We ran r²SCAN+rVV10 on RbBiS₂ (P2₁/c, monoclinic) and found that its calculated least direct gap is 2.16 eV.

We ran DFT-HSE06 on Ag₂SiF₆ (Fm3̄m, cubic) and found that its calculated least direct gap is 4.92 eV.

When KCa₂YO₄ (Cmmm, orthorhombic) is calculated with r²SCAN+rVV10, the calculated least direct gap is 4.14 eV.

We ran DFT-HSE06 on CuAlSn₂P₄ (I4̄, tetragonal) and found that its calculated least direct gap is 1.52 eV and its calculated band gap with spin-orbit coupling is 1.47 eV.

We ran DFT-HSE06 on CuTaCl₆ (R3̄, rhombohedral) and found that its calculated least direct gap is 2.23 eV.

We ran DFT-HSE06 on NaCuHfSe3 (Cmcm) and found that its calculated least direct gap is 1.11 eV and its calculated band gap with spin-orbit coupling is 1.01 eV. Experimentally, NaCuHfSe3 (P21/m) has a band gap of 1.3 eV (powder, diffuse reflectance).

When CaPbTi2O6 (Amm2) is calculated with DFT-HSE06, the calculated least direct gap is 3.71 eV.

We ran DFT-HSE06 on Li₂ZrTeO₆ (R3, rhombohedral) and found that its calculated least direct gap is 5.21 eV and its calculated band gap with spin-orbit coupling is 4.87 eV. In experiments on it, the band gap is 4.06 eV.

We ran DFT-HSE06 on CsSrI3 (Cmcm) and found that its calculated least direct gap is 4.90 eV.

We ran DFT-HSE06 on cubic K₂TeBr₆ and found that its calculated least direct gap is 2.73 eV.

When Rb₃OCl (R3̄c, rhombohedral) is calculated with DFT-HSE06, the calculated least direct gap is 1.82 eV.

When LiHfON (Pmmn, orthorhombic) is calculated with DFT-HSE06, the calculated least direct gap is 1.96 eV, the calculated band gap with spin-orbit coupling is 1.84 eV, the density is 8.56 g/cm³ and the energy above competing phases is 27 meV/atom.

When LaMgGeH (P-6m2) is calculated with DFT-HSE06, the calculated least direct gap is 0.86 eV, the density is 5.23 g/cm³ and the energy above competing phases is 11 meV/atom.

We ran HSE06+D3 on HgHSO₄ (P2₁/c, monoclinic) and found that its calculated least direct gap is 4.66 eV, its density is 4.98 g/cm³ and its energy above competing phases is 7 meV/atom.

We ran r²SCAN+rVV10 on HgZn₂S₃ (P6₁, hexagonal) and found that its calculated least direct gap is 1.55 eV.

When SrV₂O₆ (C2/m, monoclinic) is calculated with DFT-HSE06, the calculated least direct gap is 4.58 eV.

We ran DFT-HSE06 on AgReO4 (Cmcm) and found that its calculated least direct gap is 3.78 eV.

We ran r²SCAN+D4 on Bi(TeO₃)F (P2₁, monoclinic) and found that its calculated least direct gap is 3.87 eV.

We ran DFT-HSE06 on Cs₂ZnGeS₄ (C2, monoclinic) and found that its calculated least direct gap is 4.10 eV.

When LiFeSe₂ (I4̄2d, tetragonal) is calculated with DFT-HSE06, the calculated least direct gap is 2.30 eV.

When Sr(OH)₂·H₂O (Pmc2₁, orthorhombic) is calculated with DFT-HSE06, the calculated least direct gap is 6.31 eV.

When ordered In₀.₅Ga₀.₅Se (P6₃mc, hexagonal) is calculated with DFT-HSE06, the calculated least direct gap is 1.23 eV.

We ran DFT-HSE06 on scheelite-type AgTcO₄ and found that its calculated least direct gap is 2.92 eV.

We ran DFT-HSE06 on NaAgCrO₄ (Pnma, orthorhombic) and found that its calculated least direct gap is 3.21 eV.

When CsNa2TaO4 (P3121) is calculated with DFT-HSE06, the calculated least direct gap is 5.27 eV and the calculated band gap with spin-orbit coupling is 5.24 eV.

We ran DFT-r2SCAN on Ca₅Mg₂F₁₂ (P1̄, triclinic) and found that its calculated least direct gap is 2.84 eV.

When Zn2P2Se6 (P-31m) is calculated with DFT-HSE06, the calculated least direct gap is 2.16 eV.

We ran DFT-HSE06 on LiNbWO₆ (R3, rhombohedral) and found that its calculated least direct gap is 4.49 eV and its calculated band gap with spin-orbit coupling is 4.33 eV.

When KPb2SbTe4 (C2/m) is calculated with r²SCANh, the calculated least direct gap is 1.28 eV and the density is 6.29 g/cm³.

When Ba₂GaTaO₆ (Fm3̄m, cubic) is calculated with DFT-HSE06, the calculated least direct gap is 5.58 eV, the density is 7.91 g/cm³ and the energy above competing phases is 6 meV/atom.

When hexagonal BaCl₂ is calculated with DFT-HSE06, the calculated least direct gap is 5.86 eV.

When Pb2MgO5 (Cmcm) is calculated with DFT-HSE06, the calculated least direct gap is 1.88 eV, the density is 7.50 g/cm³ and the energy above competing phases is 36 meV/atom.